Simulation summary

According to r2SCAN meta-GGA, Mo5 W1(100) surface [C2/m, #12] (15.4 Å thick) has an electron work function of 4.09 eV.
According to DFT (PBEsol), a Br_S center (next to 1 Ta and 2 W) in a sheet of Mo1 S6 Ta1 W1 (1-in-30 replacement) (remark: doubtful) has an electron work function of 5.74 eV.
According to vdW-DF-cx, a freestanding sheet of Pb1 Se3 Sn1 [R3m, #160] (1 ML) (remark: doubtful) has an electron work function of 5.87 eV.
According to DFT (PBEsol), delafossite PdCoO2(11-20) surface [R-3m, #166] (8.4 Å thick) has an electron work function of 4.57 eV. In the lab, PdCoO2 (R-3m) shows a work function of 7.8 eV (single crystal, (0001) face, scanning tunnelling microscopy).
At the DFT (PBE) level, Mo2 Nb1 W1(010) surface [Cmmm, #65] (9.0 Å thick) shows an electron work function of 4.74 eV.
At the r2SCAN meta-GGA level, the (010) surface of HfTiN2 [C2/m] (13.9 Å film) shows an electron work function of 2.94 eV.
At the DFT (PBE) level, the (100) surface of MoWSi4 [P4/nmm] (9.7 Å film) shows an electron work function of 4.82 eV.
At the PBE+rVV10L level, the (001) surface of tetragonal LaC2 [I4/mmm] (13.1 Å film) shows an electron work function of 4.07 eV.
At the DFT (PBEsol) level, C1 N2 Ti3(010) surface [C2/c, #15] (4.5 Å thick) shows an electron work function of 3.89 eV.
At the r2SCAN meta-GGA level, As2 Mo1 Nb1(100) surface [Imm2, #44] (8.3 Å thick) shows an electron work function of 4.36 eV.
According to r2SCAN meta-GGA, Mo1 Si1 Sn1(0001) surface [P3212, #153] (4.7 Å thick) has an electron work function of 4.46 eV.
According to DFT (PBEsol), the (10-10) surface of HfCoGa [P-62m] (6.0 Å film) has an electron work function of 3.88 eV.
At the DFT (PBE) level, Ba1 Sn1(001) surface [Cmcm, #63] (9.5 Å thick) shows an electron work function of 2.98 eV.
According to DFT-LDA, the (001) surface of Ru2GeSi [P21] (9.5 Å film) has an electron work function of 4.85 eV.
At the r2SCAN meta-GGA level, Al1 C1 Cr1 Nb1(11-20) surface [P-6m2, #187] (4.5 Å thick) shows an electron work function of 3.73 eV.
At the MS2 level, a sheet of TiSSe [P3m1] (2 layers) shows an electron work function of 5.50 eV.